ZnO, shear strain of +4.5% between the [0001] and [1-100] directions by PBEsol on HSE06 bands + spin-orbit coupling -> electron mobility averaged over all directions at 300 K 336.4 cm²/(V s); vs experimental value: unstrained ZnO (zincite, P63mc): electron mobility = 200 cm²/(V s) (lattice mobility)
tetragonal In3GaAl2Sb6 (P-4m2) by GGA-PBEsol -> isotropic shear modulus μ (Hill approximation) 24.64 GPa, Young's modulus E in the Hill approximation 63.07 GPa, C11 85.56 GPa, C12 21.60 GPa, C13 36.49 GPa
YOs (P63/mmc) by MACE-MPA-0 (machine-learned potential) -> lowest ω_opt(Γ) (< 0 if imaginary) 61.54 1/cm
cubic MgPtAs (F-43m) by r²SCAN -> calculated band gap Eg 0.0 eV
Fr2AgAsCl6 (Fm-3m), +2.4% biaxial strain in the (001) plane by GGA-PBEsol -> ΔE vs. the undeformed cell 4.207 meV per atom, mean in-plane normal stress in the tension-positive convention 0.923 GPa
orthorhombic F (Fmmm), at a pressure of 1 GPa by r²SCAN+D3(BJ) (remark: without LO-TO splitting) -> highest-frequency Γ mode without LO–TO splitting 1032 1/cm
tetragonal Hf2NbSi (P4/mmm), fixed Hf2NbGa cell by LDA -> calculated band gap Eg 0.0 eV
trigonal TlGeSbI6 (P312) by PET-OMat-S (machine-learned potential) -> V/N 46 A^3/atom
tetragonal Co2AgAl3 (P4/mmm) by HSE -> density of states within about 0.2 eV of the Fermi energy 0.315 states/eV per atom
cubic PdRhIn2 (Fm-3m) by PET-OMAD-S (machine-learned potential) -> C11 140.8 GPa, C12 147.1 GPa, C44 69.12 GPa
orthorhombic Ni5Ag3 (Cmmm), fixed Pd5Ag3 cell by MVS -> net spin moment 0.4 μB/atom
tetragonal RbNaLi2S2 (P4mm) by GGA-PBEsol -> θD from elastic constants 286.6 K
rhombohedral Ga7P5Sb2 (R3m) by GGA-PBEsol -> E_form -0.3 eV atom⁻¹
orthorhombic MnCo (Pmma), at a pressure of 2 GPa by LDA (VWN) -> density of states within about 0.2 eV of the Fermi energy 0.976 states/eV per atom, mean Fermi velocity ⟨vF⟩ 2.823 10⁵ m/s
orthorhombic Na2Pd3O4 (Immm), +2% [001] uniaxial strain by HSE -> calculated band gap Eg 1.9 eV
Bi2STeCl2 (P3m1) by LDA -> calculated minimum direct band gap 0.977 eV
Cu2HgGeS3Te (Cm) by GGA-PBEsol -> bulk modulus K 70 GPa
CuTl3P2Te2 (P-4m2), on the lattice of CuIn3P2Te2 by PET-OMat-S+D3(BJ) (machine-learned potential) -> lowest ω_opt(Γ) (< 0 if imaginary) 14.83 1/cm
tetragonal LaRuGe (P4/nmm) by HSE -> E_form -0.8 eV atom⁻¹
KNa2Au3P2 (R-3m) by PET-MAD-S 1.6 (machine-learned potential) -> C44 15.84 GPa, Poisson's ratio (Hill) 0.361, longitudinal wave speed cL in a polycrystal 2.649 km s⁻¹, S-wave velocity of the polycrystalline material 1.234 km s⁻¹, θD from elastic constants 144.5 K
orthorhombic ZrMoPt4 (Pmmm) by LDA -> density of states within about 0.2 eV of the Fermi energy 0.632 states/eV per atom
cubic NbCoNiAl (F-43m), at a pressure of 4.5 GPa by GGA-PBEsol (remark: without LO-TO splitting) -> highest-frequency Γ mode without LO–TO splitting 324 1/cm
orthorhombic RuSi (Pnma) by HSE -> calculated band gap Eg 0.0 eV; vs experimental value: RuSi (P213): band gap = 0.26 eV (electrical transport)
orthorhombic AuCuS (Cmcm), fixed AgCuS cell by r²SCAN (remark: without LO-TO splitting) -> highest-frequency Γ mode without LO–TO splitting 344 1/cm